DFT results

Ti7NiSi8 (Pm), -2.25% biaxial strain in the (001) plane, other dimensions held
functional: DFT (PBEsol)
density of states within about 0.4 eV of the Fermi energy: 0.530 states/eV per atom
strain energy per atom: 19.15 meV/atom
average in-plane normal stress (+ tensile, − compressive): -9.153 GPa

hercynite (iron aluminate)
functional: DFT (PBE)
atomic volume: 10 Å³/atom
experiment: volume = 9.69 Å³/atom (diffraction)

LuIn3 (Pm-3m)
functional: DFT-LDA
density of states within about 0.2 eV of the Fermi energy: 0.421 states/eV per atom

Mg$_3$ZnO$_4$ (P4/mmm), pressure: 5 GPa
functional: PET-OMat-S (machine-learned potential)
atomic volume: 10 Å³/atom

hafnium titanate (Pmc2$_1$), (100) in-plane biaxial strain of +0.75%
functional: HSE06 hybrid DFT
calculated minimum direct band gap: 4.670 eV

molybdenum
functional: DFT (PBE)
atomic volume: 16 Å³/atom
experiment: volume = 15.59 Å³/atom (diffraction)

vanadium diselenide, two-dimensional crystal, lattice fixed to that of MoSe$_2$
functional: DFT (PBE)
largest local spin magnetic moment μ$_{spin}$: 0.991 Bohr magnetons

TaSiGe$_2$ (P-4m2)
functional: SCAN
remark: doubtful: it includes the strain energy of another functional's geometry
E$_f$: 0.7 eV per atom